Calculated properties

[DFT (r2SCAN)] NiCuAl2 in P4/mmm, +3% uniaxial strain along [001] (remark: without LO-TO splitting): top zone-centre optical mode = 340 cm⁻¹
[PET-OMat-S (machine-learned potential)] CoNi3Ge2Si2 in Pm, #6 (remark: without LO-TO splitting): top zone-centre optical mode = 393 cm⁻¹
[DFT (PBEsol)] PtCoSi in F-43m, #216 (remark: without LO-TO splitting): top zone-centre optical mode = 388 cm⁻¹
[MACE-MPA-0 (machine-learned potential)] GaBP2 in R3m, #160, -0.5% uniaxial strain along [0001] (remark: without LO-TO splitting): top zone-centre optical mode = 555 cm⁻¹
[DFT (PBE)] cubic BaF2 in Fm-3m (remark: without LO-TO splitting): top zone-centre optical mode = 231 cm⁻¹ [lab value: highest zone-centre phonon 240.9 cm⁻¹ (fluorite, single crystal, 300 K, Raman spectroscopy)]
[SevenNet-0 (machine-learned potential)] WC-type TaN, +3% biaxial strain in the (0001) plane (remark: without LO-TO splitting): top zone-centre optical mode = 487 cm⁻¹
[SevenNet-l3i5+D3(BJ) (machine-learned potential)] CdZn3O4 in Amm2, #38, +4.5% biaxial strain in the (001) plane, other dimensions held (remark: without LO-TO splitting): top zone-centre optical mode = 474 cm⁻¹
[MACE-MPA-0 (machine-learned potential)] Co2InNi in Cmmm, #65 (remark: without LO-TO splitting): top zone-centre optical mode = 263 cm⁻¹
[MACE-MPA-0 (machine-learned potential)] AuSbMo2O8 in P2 (remark: without LO-TO splitting): top zone-centre optical mode = 778 cm⁻¹
[DFT (PBEsol)] 4H-ZnS, started as P63mc (remark: without LO-TO splitting): top zone-centre optical mode = 338 cm⁻¹ [lab value: ZnS (F-43m): highest zone-centre phonon 278 cm⁻¹ (at 16 K, by Raman scattering)]
[GFN1-xTB (tight binding)] BN in P-6m2, #187, +1.5% uniaxial strain along [11-20] (remark: without LO-TO splitting): top zone-centre optical mode = 1236 cm⁻¹ [lab value: unstrained BN (hexagonal, AA' stacking, P63/mmc): highest zone-centre phonon 1367 cm⁻¹ (infrared spectroscopy)]
[DFT (PBE)] IrSi in Pm-3m, #221 (remark: without LO-TO splitting): top zone-centre optical mode = 173 cm⁻¹
[MACE-MPA-0 (machine-learned potential)] NiAg3 in P4/mmm, #123, -0.5% uniaxial strain along [110] (remark: without LO-TO splitting): top zone-centre optical mode = 178 cm⁻¹
[MACE-MPA-0 (machine-learned potential)] InAlAsP in Pmm2 (remark: without LO-TO splitting): top zone-centre optical mode = 382 cm⁻¹
[PET-OMat-S (machine-learned potential)] Ga2Al2SbAs3 in Cm, #8 (remark: without LO-TO splitting): top zone-centre optical mode = 335 cm⁻¹
[MACE-MPA-0 (machine-learned potential)] ScPb2TaSe6 in Fm-3m, #225 (remark: without LO-TO splitting): top zone-centre optical mode = 261 cm⁻¹
[DFT (PBEsol)] SnGe2SiO8 in Cmm2, #35 (remark: without LO-TO splitting): top zone-centre optical mode = 833 cm⁻¹
[DFT (PBE)] PdBr2, nanosheet (remark: without LO-TO splitting): top zone-centre optical mode = 157 cm⁻¹
[DFT (PBEsol)] Pb3ZrTi2O9 in P4/mmm, #123 (remark: without LO-TO splitting): top zone-centre optical mode = 737 cm⁻¹
[DFT (PBEsol)] LaIr3Si2 in P6/mmm, #191 (remark: without LO-TO splitting): top zone-centre optical mode = 437 cm⁻¹
[Stillinger-Weber (force field)] Cd4SSeTe2 in Pm, #6, at 1 GPa (remark: without LO-TO splitting): top zone-centre optical mode = 345 cm⁻¹
[MACE-MPA-0 (machine-learned potential)] Ti2CoNiSi2 in Amm2, #38 (remark: without LO-TO splitting): top zone-centre optical mode = 416 cm⁻¹
[DFT (PBE)] Zn2STe in P-4m2, #115 (remark: without LO-TO splitting): top zone-centre optical mode = 251 cm⁻¹
[SevenNet-l3i5 (machine-learned potential)] BaCaHf2O6 in P4/mmm, #123 (remark: without LO-TO splitting): top zone-centre optical mode = 779 cm⁻¹
[PET-OMAD-S (machine-learned potential)] TaVN2 in Pmm2, #25 (remark: without LO-TO splitting): top zone-centre optical mode = 624 cm⁻¹
[DFT (PBEsol)] WRuIrCo in Pmmm, #47 (remark: without LO-TO splitting): top zone-centre optical mode = 220 cm⁻¹
[DFT (LDA)] CuBiPCl in P3m1, #156 (remark: without LO-TO splitting): top zone-centre optical mode = 432 cm⁻¹
[DFT (PBE)] B2 MgAu in Pm-3m, #221, +1.5% biaxial strain in the (111) plane (remark: without LO-TO splitting): top zone-centre optical mode = 196 cm⁻¹
[PET-OMat-S (machine-learned potential)] CdZnW2O8 in P2, #3 (remark: without LO-TO splitting): top zone-centre optical mode = 837 cm⁻¹
[DFT (PBEsol)] Cd2AsBr in P3m1, #156, +1% biaxial strain in the (0001) plane, other dimensions held (remark: without LO-TO splitting): top zone-centre optical mode = 203 cm⁻¹
[PET-OMat-S (machine-learned potential)] VSn3S8 in R-3m (remark: without LO-TO splitting): top zone-centre optical mode = 308 cm⁻¹
[PET-OMAD-S (machine-learned potential)] CdHgSeTe in P3m1, #156 (remark: without LO-TO splitting): top zone-centre optical mode = 172 cm⁻¹